r2SCAN+rVV10 predicts that CdZnTe₂ in P3m1 has a calculated minimum vertical band gap of 1.306 eV. PET-OMat-S (machine-learned potential) gives Zn₄Ga₇Al in Amm2 (remark: without LO-TO splitting) a maximum zone-center phonon frequency (no LO-TO splitting) of 219 cm^-1. PBEsol gives SrPtSb in P-6m2 (-0.75% biaxial strain in the (0001) plane) (remark: without LO-TO splitting) a maximum zone-center phonon frequency (no LO-TO splitting) of 200 cm^-1. PBEsol predicts that Li₃SiC₂ in Imm2 (remark: doubtful: it includes the strain energy of another functional's geometry) has an E_f of 0.37 eV per atom. HSE06@PBE predicts that BaSrHf2O6 in P4/mmm (-1% biaxial strain in the (001) plane) has a calculated band gap of 5.39 eV. HSE06 predicts that SnSi₄Ge₅ in I4̄m2 (-1.2% biaxial strain in the (001) plane) has a calculated band gap of 0.87 eV. PBE+D3 predicts that Mg₃PAs in Pmm2 has an isotropic shear modulus μ (Hill approximation) of 29.27 GPa and an isotropic Young's modulus in the Voigt–Reuss–Hill (VRH) scheme of 74.26 GPa. PBEsol predicts that Cu₃In₅ in Pm has a cell volume per atom of 19.7 Å³/atom. LDA predicts that GeZr₂TiO₈ in Pmm2 has a cell volume per atom of 10.2 Å³/atom. PET-OMat-S (machine-learned potential) gives Al₃AsSb₂ in P3m1 a cell volume per atom of 27.9 Å³/atom. r2SCAN gives W₂MoC₃ in P6̄m2 (-1% uniaxial strain along [11-20]) a cell volume per atom of 10.4 Å³/atom. rev-vdW-DF2 predicts that Na₄H₃F in Pm3̄m (+1% uniaxial strain along [110], other dimensions held) (remark: doubtful) has a hole effective mass (harmonic mean over directions) of 1.486 m_e. r2SCAN gives Na2ZnO2 in Ibam a calculated band gap of 1.90 eV. PBE predicts that PdAu3 in C2/m (+2.4% biaxial strain in the (100) plane, other dimensions held) has an electronic DOS in a window of about ±0.2 eV centered on the Fermi energy of 0.358 states/eV per atom and a ⟨σ∥⟩ (tension positive) of 6.214 GPa. revPBE gives In₂GaAlN₄ in P3m1 (at 12 GPa) a cell volume per atom of 12.9 Å³/atom. PBEsol predicts that Ba₂LaNbO₆ in C2/m (-2% biaxial strain in the (100) plane) has an energy relative to the unstrained structure of 11.64 meV/atom and a ⟨σ∥⟩ (tension positive) of -5.776 GPa. PBEsol predicts that Ti₂SeS in Imm2 (+0.75% biaxial strain in the (100) plane) has a mean Fermi velocity ⟨vF⟩ of 2.190 10⁵ m/s. r2SCAN predicts that La₂TiRuO₆ in P4/mmm (at 2 GPa) has a cell volume per atom of 12.2 Å³/atom. PBEsol predicts that Pb2BiTaO6 in Amm2 (-3% biaxial strain in the (100) plane) has a distance from tantalum to the furthest atom in its first coordination sphere of 1.926 Å and a strain perpendicular to the (100) plane of 2.003 %. PBE predicts that yttrium tantalate in P4̄m2 has a unit-cell edge length a of 3.584 Å, a unit cell dimension c of 5.434 Å, a mass density of 7.940 g/cm³ and an average nearest-neighbor distance ⟨dNN⟩ of 2.100 Å. Experimentally, YTaO4 (phase not stated) has a density of 7.5 g/cm³ (Nb-activated phosphor). PBE predicts that palladium monogermanide in P6₃/mmc (started as wurtzite) has a mass density of 7.191 g/cm³, an average nearest-neighbor distance ⟨dNN⟩ of 2.512 Å, a unit-cell edge length a of 4.359 Å, a unit cell dimension c of 5.025 Å and a shortest interatomic distance involving Pd of 2.512 Å. PET-OMat-S (machine-learned potential) gives MgCdSSe in Pmm2 an E_f of -0.98 eV per atom. optB88-vdW gives orthorhombic lead fluoride a cell volume per atom of 16.2 Å³/atom. As measured, PbF2 (Pnma) has a volume of 16.01 Å³/atom (diffraction). LDA predicts that WVS2Se2 in P3m1 (+1% biaxial strain in the (0001) plane) has a net spin moment of 0.08 μB/atom.